crystal; symmetry; system; method; remark; result; experiment
C14H14I6Sn; Cc; -; PBEsol; -; atomic volume 16.6 A^3/atom; volume = 16.88 Å³/atom (300 K, diffraction)
WTe3Se8; R-3m; -; rMS-RPBEl; doubtful: it includes the strain energy of another functional's geometry; formation energy from the elements 0.04 eV/atom; -
Ni3Ge4; R-3m; -; r2SCAN; -; atomic volume 14.3 A^3/atom; -
MnFePd2; I4/mmm; -; SevenNet-l3i5 (machine-learned potential); not the ground state; atomic volume 14.6 A^3/atom; -
TaWZr2C4; R-3m; -; PBEsol; -; atomic volume 11.5 A^3/atom; -
Fe2CoNi; P4/mmm; -1.5% biaxial strain in the (110) plane; LDA (VWN); -; net spin moment 1.89 μB per atom; -
Zr2MoGe2Si4; C222; -; LDA; doubtful: it includes the strain energy of another functional's geometry; formation energy from the elements -0.54 eV/atom; -
FePt4PdSb; P4/mmm; -; MACE-MPA-0 (machine-learned potential); -; atomic volume 16.9 A^3/atom; -
TaMo7; P4/mmm; -1.6% uniaxial strain along [110]; BLYP; doubtful; density of states N(E) averaged over approximately EF ± 0.2 eV 0.540 states/eV per atom; -
Au5In; P2/m; -; AM05; doubtful: it includes the strain energy of another functional's geometry; formation energy from the elements -0.08 eV/atom; -
wurtzite-derived Zn2PN3; -; -; PBEsol; -; electron band mass 0.33 m_e; -
YTiCu6; Pmm2; -; mBEEF; -; theoretical bandgap 0.00 eV; -
MnIrPt6; I4/mmm; +2.4% biaxial strain in the (001) plane; LDA; -; "density of states N(E) averaged over approximately EF ± 0.4 eV 1.121 states/eV per atom; maximum spin magnetic moment on a single atom 3.770 Bohr magnetons"; -
BaGa2GeO6; R3; R3 order with 33% unlike pairs; PBEsol; -; formation energy from the elements -2.09 eV/atom; -
CsTiS2; R3m; -; r2SCAN; doubtful; "density of states N(E) averaged over approximately EF ± 0.2 eV 0.344 states/eV per atom; mean Fermi speed 1.997 10⁵ m/s"; -
Li2SiSeO6; R3; on the lattice of Li2SiTeO6; PBE0+SOC; -; theoretical lowest direct band-gap energy E_dir 5.659 eV; -